DFT results

When Rb3AgBr4 in Pm-3m is calculated with DFT (r2SCAN) (remark: doubtful: it includes the strain energy of another functional's geometry), the ΔE_f is -1.59 eV per atom.
When cubic Si7Ge in P-43m, #215 is calculated with DFT (PBEsol), the shear modulus (VRH average) is 60.32 GPa, the E_VRH is 148.1 GPa, the ω_max(Γ) of the simulation cell is 497.8 cm-1, the mixing energy relative to Ge and Si in the Fd-3m structure is 5.079 meV atom⁻¹, the VRH Poisson's ratio is 0.228 and the Vickers hardness (empirical model) is 9.108 GPa.
When hexagonal NbC (niobium carbide) in P-6m2, #187 (lattice parameters set to MoC values) is calculated with DFT (PBEsol), the electron-phonon resistivity at 300 K is 28.0 micro-ohm cm. Measurements on unstrained NbC (Fm-3m) find a resistivity of 20 μΩ cm.
When anatase TiO2 is calculated with SevenNet-0 (machine-learned potential), the V/N is 11.7 Å3/atom. In the lab, TiO2 (I41/amd) shows a volume of 12.01 Å³/atom (diffraction).
When tetragonal Sc3AlN4 (scandium aluminum nitride) in I4/mmm, #139 (+0.5% (001) biaxial strain) is calculated with DFT (PBE), the average electron effective mass is 0.23 m₀.
When hexagonal WVC2 (tungsten vanadium carbide) in P-6m2, #187 is calculated with DFT (r2SCAN), the volumetric mass density is 9.487 g/cc, the avg. NN distance r_NN is 2.040 Å, the unit cell dimension a is 3.534 Å, the lattice parameter c is 4.189 Å and the average of the 4 shortest interatomic distances from the V site is 2.054 Å.
We ran GW (G₀W₀@PBE) on zinc-blende CdTe (-3% strain along [111], no Poisson relaxation) and found that its theoretical lowest direct band-gap energy E_dir is 1.389 eV. Experiment gives unstrained CdTe (F-43m) a band gap of 1.44 eV (298 K).
When GaAl2Sb2As in I-4m2 is calculated with BLYP+D3, the bulk modulus K is 53 GPa.
We ran DFT-LDA on B1 PbSe (-1.6% (001) biaxial strain) and found that its V/N is 26.2 Å3/atom. Experiment gives unstrained PbSe (Fm-3m) a volume of 28.71 Å³/atom (diffraction).
When trigonal B2NP in P3m1, #156 is calculated with PET-OMAD-S (machine-learned potential), the single-crystal elastic constant C44 is 156.3 GPa, the VRH Poisson's ratio is 0.199, the Vickers hardness (empirical model) is 24.30 GPa, the aggregate compressional wave velocity V_P is 11.59 km s⁻¹, the transverse sound velocity v_t of the polycrystalline aggregate is 7.104 km s⁻¹ and the θ_D from the mean sound velocity is 1136 K.
We ran HSE03 on cubic BN in F-43m, #216 (+1.2% uniaxial strain parallel to [110]) and found that its theoretical lowest direct band-gap energy E_dir is 10.10 eV. When BN (hexagonal (layered), P63/mmc) is measured, the smallest direct gap is 6.42 eV (film, 300 K, photocurrent excitation spectroscopy).
We ran DFT (PBEsol) on B1 NaH (under 12 GPa pressure) and found that its VRH Poisson's ratio is 0.273, its aggregate compressional wave velocity V_P is 7.575 km s⁻¹, its transverse sound velocity v_t of the polycrystalline aggregate is 4.235 km s⁻¹ and its θ_D from the mean sound velocity is 645.0 K.
When luzonite Ga3AlAs4 in P-43m, #215 is calculated with GLLB-SC, the harmonic mean of the directional hole effective masses is 0.157 m₀.
We ran DFT (r2SCAN) on CsCl-type ScCu and found that its near-Fermi-level density of states (DOS, window half-width ≈ 0.4 eV) is 0.710 states/eV per atom.
We ran HSE06@PBE on tetragonal Mg2ZnO3 (magnesium zinc oxide) in I4/mmm, #139 (+1.5% (001) biaxial strain) and found that its theoretical lowest direct band-gap energy E_dir is 4.939 eV.
When hexagonal TaReMoP3 (tantalum rhenium molybdenum phosphide) in P-6, #174 is calculated with DFT (PBE), the V/N is 14.8 Å3/atom.
When cubic Li2CuPb intermetallic in F-43m, #216 is calculated with DFT (r2SCAN), the bulk modulus K is 50 GPa.
When wurtzite CdS in P63mc (at 6 GPa) is calculated with DFT (PBEsol), the volumetric change is -7.783 %.
We ran DFT (PBEsol) on HfAg2In in Fm-3m and found that its volumetric mass density is 11.42 g/cc, its avg. NN distance r_NN is 2.886 Å, its unit cell dimension a is 6.665 Å and its average of the 8 shortest interatomic distances from the Ag site is 2.886 Å.
When trigonal CaMg2Sb2 (calcium magnesium antimonide) in P-3m1, #164 is calculated with WC, the theoretical lowest direct band-gap energy E_dir is 1.391 eV.
We ran DFT (PBEsol) on tetragonal LaBi2O4Cl in P4/mmm, #123 and found that its volumetric mass density is 7.826 g/cc, its avg. NN distance r_NN is 2.415 Å, its unit cell dimension a is 3.934 Å, its lattice parameter c is 8.997 Å and its average of the 8 shortest interatomic distances from the La site is 2.475 Å. Measurements on it find a = 3.955, c = 9.127 Å (X-ray and neutron powder diffraction).
When rock-salt SrSe is calculated with PBEsol0, the theoretical lowest direct band-gap energy E_dir is 4.459 eV. Measurements on it find a smallest direct gap of 4.47 eV (NaCl structure, 2 K, at X).
We ran DFT (PBE) on rock-salt NaF and found that its V/N is 12.9 Å3/atom. When NaF (Fm-3m) is measured, the volume is 12.44 Å³/atom (303 K, diffraction).
When WC-type TaN (under 12 GPa pressure) is calculated with DFT (r2SCAN), the near-Fermi-level density of states (DOS, window half-width ≈ 0.2 eV) is 0.026 states/eV per atom.
We ran DFT-LDA on rhombohedral BaTiO3 (+1.5% uniaxial strain parallel to [0001]) and found that its theoretical energy gap is 2.22 eV. In experiments on unstrained BaTiO3 (P4mm), the band gap is 3.23 eV.
When L12 ScAl3 in Pm-3m (+0.8% biaxial strain in the (111) plane) is calculated with WC, the near-Fermi-level density of states (DOS, window half-width ≈ 0.2 eV) is 0.334 states/eV per atom and the ⟨v_F⟩ is 7.041 10⁵ m/s.
When zinc-blende AlP in F-43m (at 3 GPa) is calculated with hybrid DFT (HSE06), the theoretical lowest direct band-gap energy E_dir is 4.513 eV. In the lab, AlP (zincblende, F-43m) at ambient pressure shows a smallest direct gap of 3.62 eV (300 K, excitonic gap, photoluminescence).
We ran DFT (PBEsol) on cubic BAs in F-43m, #216 (+2.25% (001) biaxial strain, out-of-plane dimension fixed) and found that its theoretical energy gap is 0.81 eV. When unstrained BAs (cubic, F-43m) is measured, the band gap is 1.81 eV.
We ran DFT (PBEsol) on NiAs in P63/mmc (on the lattice of NiSb) and found that its orientationally averaged ρλ figure of merit is 8.022 10⁻¹⁶ Ω m², its ρ_0λ within the basal plane is 7.415 10⁻¹⁶ Ω m² and its bulk resistivity × MFP, c direction is 9.596 10⁻¹⁶ Ω m².
We ran DFT (PBEsol) on tetragonal LaAgSb2 (lanthanum silver antimonide) in P4/nmm, #129 (under 4 GPa pressure) and found that its theoretical energy gap is 0.00 eV. Measurements on LaAgSb2 (P4/nmm) at ambient pressure find a band gap of 0 eV (a metal, no gap).
When α-MoB2 in P6/mmm, #191 is calculated with rev-vdW-DF2, the theoretical energy gap is 0.00 eV. As measured, it has a band gap of 0 eV (hexagonal, metallic, no gap).
We ran DFT (PBEsol) on tetragonal TiRuPtSi2 (titanium ruthenium platinum silicide) in I-4m2, #119 (remark: without LO-TO splitting) and found that its highest-frequency Γ mode without LO–TO splitting is 583 cm-1.